## Cd<sub>6</sub>SeS<sub>2</sub>Te<sub>3</sub> [P31m]
SevenNet-0 (machine-learned potential) results
volume: 31.7 Å³ per atom

## strontium lead oxide SrPbO<sub>3</sub> [I4/mcm], using the BaPbO<sub>3</sub> cell parameters
HSE06@PBE results
computed smallest direct gap: 0.381 eV
experimental value: unstrained SrPbO3 (Pnma): band gap = 1.76 eV (optical)

## Ni-Al compound NiAl<sub>2</sub> [P-3m1]
GGA-PBEsol results
volume: 13.5 Å³ per atom

## LuYAl2O6 [Imm2]
B3LYP+D3(BJ)-ATM results
computed smallest direct gap: 6.575 eV

## magnesium zinc fluoride MgZnF<sub>4</sub> [Cmmm], [010] axis strained uniaxially by -1.6%
PET-MAD-S 1.6 (machine-learned potential) results
energy relative to the unstrained cell: 1.696 meV/atom
uniaxial stress, positive in tension: -3.054 GPa

## Sr-Al compound SrAl<sub>4</sub> [I4/mmm], biaxially strained by +0.8% in the (100) plane
GGA-PBEsol results
lattice constant c: 11.29 Å
density: 2.954 g/cm³
mean distance to the nearest neighbour: 2.790 Å
shortest distance from Sr to its first shell of neighbours: 3.383 Å
longest distance from Sr to its first shell of neighbours: 3.604 Å
strain normal to the (100) plane: -0.751 %
experimental value: unstrained SrAl4 (I4/mmm): a = 4.45, c = 11.187 Å (single crystal, single-crystal X-ray diffraction), density = 2.948 g/cm³ (X-ray density)

## tantalum niobium carbide Ta<sub>3</sub>NbC<sub>4</sub> [I4/mmm]
PET-MAD-S 1.6 (machine-learned potential) results
energy of formation: -0.73 eV per atom

## SnTi<sub>2</sub>CGe<sub>2</sub> [P3m1]
r2SCAN+rVV10 results
density of states within about 0.2 eV of the Fermi level: 0.516 states/eV per atom